| Formula | Space group | System | Method | Remark | Result | experiment |
|---|---|---|---|---|---|---|
| Zr3SSe5 | P3m1 | - | evGW@r2SCAN | - | theoretical band-gap energy 1.24 eV | - |
| Pb3ZnSeTe3 | Cm | - | DFT-HSE06 | - | E_f -0.47 eV per atom | - |
| CaFeOTe | P21/m | - | DFT-r2SCAN | - | theoretical band-gap energy 1.41 eV | - |
| BeHgPb2As4 | I-42m | - | DFT-PBEsol | - | density of electronic states g(E) within roughly 0.2 eV on either side of the Fermi level 0.131 states/eV per atom | - |
| Ti4GaC2Se | P-6m2 | - | DFT-r2SCAN | - | E_f -1.05 eV per atom | - |
| ScPdNi4 | F-43m | +3% uniaxial strain along [110], other dimensions held | DFT-HSE06 | - | theoretical band-gap energy 0.00 eV | - |
| Ba2CdSeO6 | Fm-3m | - | TM | - | volume per atom 13.7 Å³ per atom | - |
| In4PAsSb2 | Pmm2 | - | PET-OMat-S (machine-learned potential) | - | lowest zone-centre optic mode frequency (negative when imaginary) 33.99 cm⁻¹ | - |
| HfW2VC4 | I4/mmm | - | DFT-PBEsol | - | density of electronic states g(E) within roughly 0.2 eV on either side of the Fermi level 0.477 states/eV per atom; isotropic shear modulus μ (Hill approximation) 202.9 GPa; VRH Young's modulus 506.8 GPa; elastic tensor component C11 716.9 GPa; elastic tensor component C12 136.6 GPa; elastic tensor component C13 140.1 GPa | - |
| ordered In0.5Ga0.5Sb0.5As0.5 | P4/nmm | - | r2SCAN+SOC | - | volume per atom 23.9 Å³ per atom | - |
| Sn2PtS3Se3 | P3m1 | -1.2% axial strain in the [0001] direction | DFT (LDA) | doubtful: it relaxed to a cell whose proportions differ from the given one's by over 8% | volume per atom 21.2 Å³ per atom | - |
| K2HgSiS2Se2 | C2 | - | PET-OMAD-S+D3(BJ) (machine-learned potential) | without LO-TO splitting | maximum zone-center phonon frequency (no LO-TO splitting) 526 cm⁻¹ | - |
| chalcopyrite CuTlSe2 | - | - | DFT-HSE06 | - | E_f -0.33 eV per atom | formation enthalpy = -97.22 kJ/mol (298 K, EMF with liquid electrolyte) |
| wolframite-type NiWO4 | - | - | BEEF-vdW | not the ground state | magnetic moment per atom 0.33 Bohr magnetons per atom | - |
| CsAcS2 | R-3m | - | PBEsol+SOC | - | theoretical band-gap energy 2.49 eV | - |
| CGe3 | P-4m2 | - | LAK | - | density of electronic states g(E) within roughly 0.2 eV on either side of the Fermi level 0.044 states/eV per atom | - |